Relaxed structures from a DFT study of Ga on C's site in Si2CN4 (Aea2)

They can include metastable forms and reference structures, such as a clean host or a free molecule. Learned potentials proposed many of the starting structures, and made any amorphous part.

A periodic cell (C11GaN48Si24, charge +1), relaxed in DD-RSH-CAM:
84
Lattice="10.9346 0 0 5.4673 -6.963 -7.2743 5.4673 6.963 -7.2743" pbc="T T T"
C 16.391 0.064 -14.304
N 19.396 -1.111 -12.075
C 19.202 0.066 -11.987
N 13.826 -1.127 -11.939
C 13.667 0.057 -11.86
N 19.005 1.237 -11.864
N 13.502 1.232 -11.778
Si 13.126 -4.146 -9.668
Si 7.675 -4.049 -9.718
Si 15.884 -2.859 -9.667
Si 10.402 -2.761 -9.68
Si 16.927 2.759 -9.72
Si 11.381 2.874 -9.691
Si 14.133 4.148 -9.695
Si 8.659 4.238 -9.656
N 16.205 -1.208 -9.468
N 10.736 -1.115 -9.511
C 16.426 -0.042 -9.478
C 10.852 0.071 -9.49
N 16.652 1.132 -9.443
N 10.957 1.26 -9.424
N 15.632 3.644 -8.968
N 17.123 -3.79 -8.934
N 11.628 -3.714 -8.924
N 8.901 -3.154 -8.92
N 14.381 -3.249 -8.923
N 7.474 3.214 -8.932
N 12.895 3.213 -8.933
N 10.183 3.892 -8.932
Si 6.063 -4.348 -7.268
Si 14.246 -2.872 -7.257
Si 13.017 2.735 -7.288
Si 7.745 2.823 -7.291
Si 15.699 3.896 -7.328
Si 10.389 4.225 -7.253
Ga 6.67 6.371 -7.346
Si 11.453 -4.081 -7.25
Si 8.715 -2.79 -7.244
N 5.985 -5.983 -7.137
N 13.983 -1.201 -7.053
N 8.385 -1.129 -7.058
C 13.655 -0.058 -7.099
N 13.333 1.095 -7.109
N 11.088 -5.723 -7.036
C 8.17 0.033 -7.043
N 7.943 1.211 -6.98
N 10.744 5.846 -6.985
N 5.916 4.856 -6.594
N 7.509 -3.721 -6.483
N 12.959 -3.73 -6.493
N 15.716 -3.346 -6.502
N 10.233 -3.13 -6.494
N 11.564 3.208 -6.512
N 6.231 3.348 -6.48
N 14.281 3.641 -6.51
N 8.873 3.837 -6.504
Si 4.927 -2.811 -4.878
Si 14.192 4.19 -4.865
Si 7.646 -4.106 -4.828
Si 13.138 -4.095 -4.827
Si 10.386 -2.771 -4.821
C 5.462 0.03 -4.778
N 5.619 1.22 -4.797
Si 5.99 2.846 -4.769
Si 11.443 2.852 -4.833
Si 8.72 4.191 -4.814
N 5.299 -1.146 -4.741
N 10.754 -1.143 -4.556
C 10.957 0.032 -4.6
N 11.174 1.204 -4.592
N 11.612 -3.754 -4.084
N 6.136 -3.717 -4.068
N 3.39 -3.061 -4.063
N 8.866 -3.137 -4.083
N 7.492 3.234 -4.059
N 12.942 3.307 -4.094
N 4.74 3.773 -4.068
N 10.212 3.779 -4.074
N 2.682 1.228 -2.4
C 8.192 -0.008 -2.167
C 2.689 0.08 -2.194
N 7.913 1.147 -2.233
N 8.468 -1.171 -2.063
N 2.594 -1.108 -1.828

A periodic cell (C11GaN48Si24, charge +3, net moment 2 μB), relaxed in HSE06 with forces of up to 0.16 eV/Å left:
84
Lattice="10.9346 0 0 5.4673 -6.963 -7.2743 5.4673 6.963 -7.2743" pbc="T T T"
C 16.394 0.055 -14.31
N 13.736 -1.016 -12.452
N 19.354 -1.108 -11.995
C 13.65 0.145 -12.004
C 19.181 0.079 -11.934
N 19.026 1.266 -11.834
N 13.516 1.282 -11.749
Si 7.644 -4.084 -9.751
Si 13.117 -4.101 -9.691
Si 10.37 -2.793 -9.692
Si 15.851 -2.822 -9.684
Si 11.385 2.833 -9.699
Si 16.883 2.773 -9.736
Si 8.662 4.182 -9.661
Si 14.11 4.2 -9.688
N 10.693 -1.158 -9.454
C 10.836 0.032 -9.468
N 16.307 -1.227 -9.407
C 16.439 -0.036 -9.427
N 10.977 1.224 -9.439
N 16.572 1.157 -9.392
N 17.056 -3.881 -8.954
N 7.454 3.174 -8.958
N 12.9 3.193 -8.959
N 15.626 3.715 -8.996
N 10.188 3.854 -8.963
N 11.602 -3.746 -8.946
N 8.859 -3.202 -8.934
N 14.346 -3.164 -8.94
Si 6.042 -4.199 -7.269
Si 11.451 -4.09 -7.264
Si 8.726 -2.808 -7.269
Si 14.207 -2.831 -7.263
Si 7.694 2.751 -7.323
Si 13.02 2.759 -7.296
Si 15.691 3.955 -7.35
Si 10.389 4.215 -7.301
N 6.382 -6.061 -7.124
N 11.09 -5.726 -7.001
N 8.288 -1.19 -7.036
N 13.997 -1.181 -6.975
C 8.164 -0.008 -7.011
C 13.683 -0.025 -7.03
N 13.385 1.14 -7.037
Ga 7.462 5.825 -7.044
N 10.712 5.833 -7.019
N 8.034 1.19 -6.925
N 8.784 3.904 -6.6
N 5.976 4.82 -6.589
N 7.513 -3.785 -6.494
N 12.954 -3.732 -6.511
N 15.689 -3.37 -6.496
N 10.228 -3.126 -6.516
N 11.523 3.183 -6.54
N 6.178 3.261 -6.494
N 14.251 3.733 -6.536
Si 4.89 -2.798 -4.853
Si 11.394 2.872 -4.856
Si 8.695 4.228 -4.875
Si 14.157 4.203 -4.869
Si 13.103 -4.092 -4.837
Si 7.636 -4.012 -4.797
Si 10.388 -2.738 -4.843
Si 5.967 2.845 -4.77
N 5.307 -1.165 -4.727
C 5.503 0.015 -4.73
N 5.708 1.201 -4.706
N 10.815 -1.126 -4.578
C 10.915 0.069 -4.582
N 11.026 1.264 -4.521
N 6.103 -3.751 -4.091
N 11.567 -3.773 -4.108
N 3.344 -3.03 -4.076
N 8.844 -3.049 -4.098
N 7.47 3.336 -4.08
N 12.904 3.282 -4.113
N 4.702 3.758 -4.082
N 10.187 3.889 -4.117
N 2.602 1.172 -2.384
N 8.017 1.222 -2.256
C 8.19 0.04 -2.171
C 2.677 0.038 -2.107
N 8.375 -1.143 -2.032
N 2.697 -1.145 -1.666

A periodic cell (C11GaN48Si24, net moment 1 μB), relaxed in HSE06:
84
Lattice="10.9346 0 0 5.4673 -6.963 -7.2743 5.4673 6.963 -7.2743" pbc="T T T"
Ga 10.855 -0.019 -14.288
C 16.416 -0.012 -14.331
N 13.412 1.177 -11.988
N 19.34 -1.208 -11.91
C 13.673 0.006 -11.927
C 19.155 -0.023 -11.903
N 18.992 1.167 -11.867
N 13.921 -1.16 -11.834
Si 7.684 -4.123 -9.703
Si 13.177 -4.141 -9.703
Si 10.448 -2.841 -9.723
Si 15.858 -2.765 -9.738
Si 11.463 2.82 -9.711
Si 16.954 2.83 -9.702
Si 14.227 4.133 -9.678
Si 8.725 4.151 -9.686
N 10.785 -1.197 -9.497
N 16.128 -1.133 -9.479
C 10.953 -0.009 -9.513
C 16.38 0.034 -9.501
N 11.118 1.179 -9.487
N 16.625 1.201 -9.474
N 17.153 -3.594 -8.969
N 8.949 -3.224 -8.956
N 12.969 3.2 -8.955
N 11.668 -3.78 -8.944
N 14.382 -3.171 -8.944
N 7.517 3.187 -8.935
N 15.724 3.738 -8.928
N 10.241 3.775 -8.949
N 16.009 -5.316 -7.331
Si 11.505 -4.163 -7.276
Si 5.972 -3.881 -7.301
Si 8.779 -2.84 -7.289
Si 14.18 -2.774 -7.277
Si 7.704 2.742 -7.277
Si 13.13 2.824 -7.284
Si 10.389 4.138 -7.273
Si 15.963 3.979 -7.22
N 13.638 -1.196 -7.068
C 8.36 -0.021 -7.113
C 13.558 -0.001 -7.085
N 8.318 1.173 -7.137
N 13.451 1.188 -7.054
N 11.145 -5.793 -7.031
N 8.426 -1.216 -7.045
N 10.752 5.77 -7.032
N 5.79 5.358 -6.688
N 13.021 -3.809 -6.522
N 7.505 -3.738 -6.536
N 10.272 -3.22 -6.519
N 15.73 -2.911 -6.499
N 6.147 2.806 -6.539
N 11.624 3.194 -6.527
N 14.384 3.721 -6.531
N 8.87 3.785 -6.528
Si 7.659 -4.126 -4.864
Si 10.412 -2.829 -4.85
Si 11.482 2.814 -4.856
Si 14.241 4.11 -4.87
Si 8.742 4.161 -4.862
Si 13.152 -4.16 -4.845
Si 4.923 -2.755 -4.795
Si 6.043 2.742 -4.827
N 10.752 -1.189 -4.611
C 10.935 -0.003 -4.631
N 11.114 1.182 -4.596
C 5.499 -0.004 -4.374
N 5.268 -1.178 -4.349
N 5.733 1.165 -4.311
N 6.145 -3.773 -4.116
N 11.642 -3.776 -4.103
N 3.419 -3.191 -4.084
N 8.899 -3.2 -4.089
N 7.538 3.204 -4.099
N 13.004 3.164 -4.11
N 4.808 3.73 -4.114
N 10.259 3.782 -4.118
N 2.888 -1.17 -2.189
C 2.67 0.008 -2.177
C 8.259 0.002 -2.203
N 8.078 1.185 -2.214
N 8.464 -1.18 -2.126
N 2.419 1.183 -2.099

A periodic cell (C11GaN48Si24, net moment 1 μB), relaxed in DD-RSH-CAM with forces of up to 0.14 eV/Å left:
84
Lattice="10.9346 0 0 5.4673 -6.963 -7.2743 5.4673 6.963 -7.2743" pbc="T T T"
C 16.415 -0.012 -14.351
Ga 10.857 -0.036 -14.329
C 13.667 0.009 -11.957
N 13.386 1.17 -12.018
N 19.363 -1.201 -11.934
N 13.935 -1.146 -11.874
C 19.155 -0.027 -11.923
N 18.968 1.155 -11.895
Si 7.686 -4.12 -9.694
Si 13.182 -4.14 -9.688
Si 10.449 -2.841 -9.709
Si 15.86 -2.762 -9.726
Si 11.46 2.818 -9.697
Si 16.953 2.829 -9.691
Si 14.228 4.133 -9.664
Si 8.718 4.152 -9.672
N 10.762 -1.188 -9.518
N 16.11 -1.123 -9.503
C 10.952 -0.011 -9.531
C 16.383 0.034 -9.522
N 11.14 1.168 -9.512
N 16.648 1.19 -9.502
N 17.169 -3.566 -8.956
N 11.681 -3.763 -8.926
N 8.959 -3.246 -8.939
N 14.395 -3.188 -8.923
N 7.504 3.206 -8.913
N 12.957 3.222 -8.939
N 15.71 3.707 -8.908
N 10.228 3.757 -8.933
N 16.09 -5.313 -7.352
Si 11.506 -4.165 -7.265
Si 5.987 -3.841 -7.291
Si 8.792 -2.835 -7.281
Si 14.177 -2.774 -7.264
Si 7.708 2.743 -7.264
Si 13.115 2.819 -7.275
Si 10.387 4.141 -7.265
N 8.294 1.165 -7.159
Si 15.947 3.953 -7.202
N 11.169 -5.804 -7.055
N 8.479 -1.203 -7.075
N 13.664 -1.187 -7.094
C 8.375 -0.019 -7.135
C 13.546 -0.003 -7.109
N 13.402 1.175 -7.083
N 10.728 5.782 -7.058
N 5.717 5.344 -6.675
N 13.011 -3.791 -6.503
N 7.506 -3.698 -6.51
N 10.268 -3.241 -6.495
N 15.714 -2.934 -6.477
N 6.164 2.821 -6.519
N 11.624 3.214 -6.504
N 14.379 3.677 -6.506
N 8.881 3.769 -6.508
Si 14.243 4.107 -4.858
Si 8.738 4.163 -4.851
Si 13.153 -4.162 -4.833
Si 7.66 -4.124 -4.849
Si 4.921 -2.755 -4.781
Si 10.413 -2.826 -4.834
Si 6.044 2.742 -4.814
Si 11.477 2.817 -4.841
N 10.724 -1.176 -4.63
C 10.933 -0.002 -4.646
N 11.14 1.173 -4.615
N 5.239 -1.165 -4.375
C 5.499 -0.005 -4.396
N 5.76 1.15 -4.338
N 6.155 -3.75 -4.094
N 11.653 -3.755 -4.084
N 3.427 -3.21 -4.062
N 8.908 -3.219 -4.068
N 7.529 3.222 -4.076
N 12.992 3.188 -4.091
N 4.798 3.706 -4.089
N 10.247 3.768 -4.099
N 2.903 -1.158 -2.202
C 2.671 0.009 -2.191
C 8.264 0.004 -2.214
N 8.065 1.177 -2.219
N 8.493 -1.169 -2.146
N 2.402 1.176 -2.12
